{"compound": "Sr2NH", "space_group": "R-3m", "method": "r2SCAN meta-GGA", "net moment [μB per atom]": 0.00}
{"compound": "ClLiMgS", "space_group": "Pmc21, orthorhombic", "method": "r2SCAN meta-GGA", "largest coupling of a longitudinal thickness vibration [%]": 7.8, "largest longitudinal piezoelectric strain coefficient [pC/N]": 15.0, "largest longitudinal piezoelectric stress coefficient [C/m²]": 0.50, "largest transverse coefficient e31,f of a clamped film [C/m²]": 0.46, "largest longitudinal piezoelectric voltage coefficient [mV m/N]": 242.0, "largest harvesting figure e31,f²/ε [GPa]": 3.7}
{"compound": "Ti2TcH2", "space_group": "I4/mmm", "method": "r2SCAN meta-GGA", "net moment [μB per atom]": 0.00}
{"compound": "Hf5CuSb3", "space_group": "P63/mcm", "method": "PBEsol, at 300 K with vibrations", "volume at 300 K with vibrations by PBEsol [Å³ per atom]": 19.79}
{"compound": "K2NbO6V", "space_group": "Imm2, orthorhombic", "method": "r2SCAN meta-GGA", "energy of formation [eV per atom]": -2.59}
{"compound": "BaRu2Sb2", "space_group": "I4/mmm", "method": "r2SCAN+rVV10", "net moment [μB per atom]": 0.00}
{"compound": "Ba3O5Ti", "space_group": "Amm2, orthorhombic", "method": "HSE06 hybrid DFT", "theoretical least direct gap [eV]": 3.54}
{"compound": "Hg2MoO4·H2O", "space_group": "C2/c, monoclinic", "method": "HSE06 hybrid DFT", "theoretical band gap [eV]": 3.49}
{"compound": "BaPRb", "space_group": "F-43m, cubic", "method": "r2SCAN+rVV10", "mean electron mass [electron masses]": 0.43}
{"compound": "IO4Sb2Y", "space_group": "P4/mmm, tetragonal", "method": "r2SCAN+rVV10", "net moment [μB per atom]": 0.00}
{"compound": "AgAuBr2", "space_group": "C2/m, monoclinic", "method": "vdW-DF-cx", "energy of formation [eV per atom]": -0.14}
{"compound": "thortveitite (scandium pyrosilicate)", "space_group": "C2/m, monoclinic", "method": "r2SCAN+rVV10", "net moment [μB per atom]": 0.00}
{"compound": "niobium mononitride", "space_group": "R-3m, rhombohedral", "experiment": "NbN (Fm-3m): volume 10.47 Å³/atom (diffraction)", "method": "DFT (PBEsol)", "volume [Å³ per atom]": 10.5}
{"compound": "Al2O6SrTi", "space_group": "Cmcm, orthorhombic", "method": "r2SCAN meta-GGA", "net moment [μB per atom]": 0.00}
{"compound": "BiInNa4O6", "space_group": "C2, monoclinic", "method": "r2SCAN meta-GGA", "electronic permittivity by r2SCAN": 3.53}
{"compound": "BaHfPdS3", "space_group": "Cmcm, orthorhombic", "method": "r2SCAN meta-GGA", "energy of formation [eV per atom]": -1.69}